rhombohedral NaNbO3 (R3c)
functional: PBEsol
volume per atom: 12.0 Å³ per atom
observed: volume 11.93 Å³/atom (84 K, diffraction)

NiCdSn2 (P-3m1)
functional: PBEsol
volume per atom: 20.7 Å³ per atom

SnGeHfSiO8 (Imm2)
functional: SevenNet-l3i5 (machine-learned potential)
volume per atom: 10.7 Å³ per atom

Sc2YN3 (I4/mmm)
functional: PET-OMat-S (machine-learned potential)
volume per atom: 12.7 Å³ per atom